## orthorhombic InOF (Fddd, orthorhombic)
r²SCAN results
shear modulus of elasticity: 64 GPa
Young's modulus (Y): 170 GPa

## hexagonal Zr2Be2SiB (P-62m, hexagonal)
r²SCAN results
shear modulus of elasticity: 136 GPa
Young's modulus (Y): 316 GPa

## Ta6Nb5Ir (Immm)
r²SCAN results
shear modulus of elasticity: 59 GPa
Young's modulus (Y): 161 GPa

## tetragonal Ti4O5 (I4/m, tetragonal)
r2SCAN+U results
shear modulus of elasticity: 100 GPa
Young's modulus (Y): 253 GPa

## tetragonal LiBSe2O8 (P-4, tetragonal)
r²SCAN results
shear modulus of elasticity: 20 GPa
Young's modulus (Y): 48 GPa

## tetragonal SrCdHf2O6 (P42/nmc, tetragonal)
r²SCAN results
shear modulus of elasticity: 96 GPa
Young's modulus (Y): 246 GPa

## PbPdSe (P213)
r²SCAN results
shear modulus of elasticity: 28 GPa
Young's modulus (Y): 75 GPa

## tetragonal YMnCoSi2 (I-4m2, tetragonal)
r²SCAN results
shear modulus of elasticity: 77 GPa
Young's modulus (Y): 192 GPa

## triclinic Ag3NiPd6Se8 (P1, triclinic)
r²SCAN results
shear modulus of elasticity: 23 GPa
Young's modulus (Y): 61 GPa

## monoclinic MnScVO5 (C2/c, monoclinic)
r2SCAN+U results
shear modulus of elasticity: 56 GPa
Young's modulus (Y): 147 GPa

## Cu2Ge3O8 (C2/m)
r2SCAN+U results
shear modulus of elasticity: 79 GPa
Young's modulus (Y): 205 GPa

## cubic Mn2Ge (Fm-3m, cubic)
r²SCAN results
shear modulus of elasticity: 43 GPa
Young's modulus (Y): 107 GPa

## hexagonal Cm6NiTe2 (P-62m, hexagonal)
r²SCAN results
shear modulus of elasticity: 29 GPa
Young's modulus (Y): 73 GPa

## LaFeC2 (Cc)
r²SCAN results
shear modulus of elasticity: 83 GPa
Young's modulus (Y): 207 GPa

## β-Bi2O3
r²SCAN results
shear modulus of elasticity: 30 GPa
Young's modulus (Y): 70 GPa
measured: Bi2O3 (β (tetragonal)): Young's modulus 90 GPa (490 nm film on fused quartz, (021) oriented, nanoindentation)

## rhombohedral CoNi3Be4 (R3, rhombohedral)
r²SCAN results
shear modulus of elasticity: 47 GPa
Young's modulus (Y): 129 GPa

## orthorhombic Sr2MnO3 (Pmn21, orthorhombic)
r²SCAN results
shear modulus of elasticity: 47 GPa
Young's modulus (Y): 120 GPa

## tetragonal CuCo2O4 (I41/amd, tetragonal)
r2SCAN+U results
shear modulus of elasticity: 90 GPa
Young's modulus (Y): 237 GPa

## orthorhombic MgSc2O4 (Cmc21, orthorhombic)
r²SCAN results
shear modulus of elasticity: 88 GPa
Young's modulus (Y): 226 GPa

## hexagonal Hf2ZrNi9 (P63/mmc, hexagonal)
r²SCAN results
shear modulus of elasticity: 91 GPa
Young's modulus (Y): 237 GPa

## trigonal Ti15TaN16S8 (P3m1, trigonal)
r²SCAN results
shear modulus of elasticity: 71 GPa
Young's modulus (Y): 188 GPa

## monoclinic GeTcO4 (C2/m, monoclinic)
r²SCAN results
shear modulus of elasticity: 117 GPa
Young's modulus (Y): 302 GPa

## orthorhombic Co3B (Cmcm, orthorhombic)
r²SCAN results
shear modulus of elasticity: 107 GPa
Young's modulus (Y): 279 GPa
measured: Co3B (amorphous): Young's modulus 176.5 GPa (293 K)

## rhombohedral Mg2AlNbO6 (R3, rhombohedral)
r²SCAN results
shear modulus of elasticity: 94 GPa
Young's modulus (Y): 240 GPa

## Ti2TcO6 (C2/m)
r²SCAN results
shear modulus of elasticity: 63 GPa
Young's modulus (Y): 170 GPa

## orthorhombic BaFe2TeO6 (Cmc21, orthorhombic)
r²SCAN results
shear modulus of elasticity: 48 GPa
Young's modulus (Y): 123 GPa

## CsCl-type NiAl
r²SCAN results
shear modulus of elasticity: 84.3 GPa
Young's modulus (Y): 218 GPa
measured: shear modulus 70 GPa (single crystal, aggregate average of measured single-crystal constants), Young's modulus 188 GPa (B2, polycrystal, 298 K, stoichiometric)

## monoclinic Zn3TeS2 (Cc, monoclinic)
r²SCAN results
shear modulus of elasticity: 32 GPa
Young's modulus (Y): 82 GPa

## orthorhombic CdTeO2F2 (Cmcm, orthorhombic)
r²SCAN results
shear modulus of elasticity: 19 GPa
Young's modulus (Y): 51 GPa

## monoclinic Mg2FeO3 (P21/m, monoclinic)
r2SCAN+U results
shear modulus of elasticity: 95 GPa
Young's modulus (Y): 241 GPa

## monoclinic AgFe2SnC2O4F12 (C2/m, monoclinic)
r2SCAN+rVV10 results
shear modulus of elasticity: 21 GPa
Young's modulus (Y): 55 GPa

## tetragonal YbGeN2 (I-42d, tetragonal)
r2SCAN+rVV10 results
shear modulus of elasticity: 36 GPa
Young's modulus (Y): 98 GPa